When Cu₂Li₃O₄ (C2/m) is calculated with BEEF-vdW, the magnetic moment is 0.11 Bohr magnetons per atom. We ran WC on Sn₂CuCoAgNi₃ (Pm) and found that its magnetic moment is 0.10 Bohr magnetons per atom. When a (112̄0) slab of AlCoLa₂O₆ (R3̄) (5.4 Å film) is calculated with GGA-PBEsol, the magnetic moment is 0.20 Bohr magnetons per atom. When a (110) slab of double perovskite OsYBa₂O₆ (11.8 Å film) is calculated with HSE06 hybrid DFT (remark: not the ground state), the magnetic moment is 0.30 Bohr magnetons per atom. When Co₃Ru₂ (Immm) is calculated with GGA-PBEsol, the magnetic moment is 0.83 Bohr magnetons per atom. When MnGaGe (I4/mmm) is calculated with HSE06 hybrid DFT, the magnetic moment is 1.03 Bohr magnetons per atom. In experiments on MnGaGe (P4/nmm), the saturation moment per atom is 0.5533 μB (4.2 K, saturation magnetization). We ran GGA-PBEsol on the (100) surface of MnFe2Pt (I4/mmm) (3.6 Å film) (remark: not the ground state) and found that its magnetic moment is 2.50 Bohr magnetons per atom. We ran PBEsol+SOC on GaAuAgTi (P4/nmm) and found that its magnetic moment is 0.23 Bohr magnetons per atom. When Mn₅Ge₃ (Im3̄m) is calculated with r2SCAN meta-GGA, the magnetic moment is 2.21 Bohr magnetons per atom. In the lab, Mn5Ge3 (D8_8, P63/mcm) shows a saturation moment per atom of 1.56 μB (0 K). We ran r2SCAN meta-GGA on a (110) slab of Al₃Fe₄Ta (P4/mmm) (4.1 Å film) and found that its magnetic moment is 1.09 Bohr magnetons per atom. We ran GGA-PBEsol on a (101̄0)-oriented film of Pt₂Fe (about 13 Å thick, with Ru for the outermost Fe) and found that its magnetic moment is 0.80 Bohr magnetons per atom. We ran HSE06 hybrid DFT on the (100) surface of RuIr2Co (I4/mmm) (7.5 Å film) and found that its magnetic moment is 1.02 Bohr magnetons per atom.